Computed values

crystal	space group	system	functional	remark	result	measured
Cu2NiSn	F-43m, No. 216	at 10 GPa	PBE	-	volume 13 Å³/atom	Cu2NiSn (Fm-3m) at ambient pressure: volume 13.26 Å³/atom (diffraction)
CoAgAl2	P4/mmm	-	PBEsol	-	elastic constant C12 80.56 GPa; elastic constant C13 116.0 GPa; elastic constant C33 148.3 GPa; elastic constant C44 74.93 GPa; largest spin moment on one atom 0.534 μB; Poisson's ratio (Hill average) 0.306	-
Rb3LiO2	Pn-3m	-	LDA	doubtful: it includes the strain energy of another functional's geometry	formation energy -1.2 eV/atom	-
BaGe2P2	I4/mmm	-	PET-MAD-S 1.6 (machine-learned potential)	without LO-TO splitting	highest zone-center phonon 185 cm-1	-
ordered In0.75Ga0.25Te0.25Se0.75	P3m1, No. 156	-1.2% biaxial strain in the (0001) plane	PBE+D3(BJ)	-	strain normal to the (0001) plane 0.707 %	-
Ni2In-type dicobalt germanide	-	at 6 GPa	PBEsol	-	density of states within about 0.2 eV of the Fermi level 1.066 states/eV per atom	-
HfO4Sn	Cmmm, No. 65	-	PBEsol	-	lattice constant a 6.774 Å; lattice constant b 6.825 Å; lattice constant c 3.195 Å; density 8.122 g/cm³; mean distance to the nearest neighbour 2.073 Å; shortest distance from O to its first shell of neighbours 2.068 Å	-
VO2	I41/amd	-	PBE	-	magnetic moment 0.3 μB/atom	-
Cd2SeTe	R-3m	-	MACE-MPA-0 (machine-learned potential)	-	volume 26 Å³/atom	-
CoMo4Ru	R-3m, No. 166	-	PET-OMat-S (machine-learned potential)	-	shear modulus (Hill average) 15.13 GPa; Young's modulus (Hill average) 44.29 GPa; elastic constant C11 208.9 GPa; elastic constant C12 198.4 GPa; elastic constant C13 181.9 GPa; elastic constant C33 306.4 GPa	-
CSi3Sn2	P3m1, No. 156	-	PET-OMat-S (machine-learned potential)	without LO-TO splitting	highest zone-center phonon 681 cm-1	-
Ba2HfO6Pb	P4/mmm, No. 123	-	PBEsol	-	volume 15 Å³/atom	-